First-principles data

HSE06+D3 predicts that β-InSe has a computed energy gap of 1.3 eV. Experiment gives it a band gap of 1.34 eV (12 K, photoluminescence).
HSE06 hybrid DFT predicts that TiTaRu3Al3 intermetallic (#25) has a computed energy gap of 0.0 eV.
HSE12 predicts that the yttrium tantalum oxide YTa3O9 (#62) (with the lattice vectors of LaTa3O9) has a computed energy gap of 4.6 eV.
OFR2 predicts that TiSTe (R-3m) has a computed energy gap of 0.0 eV.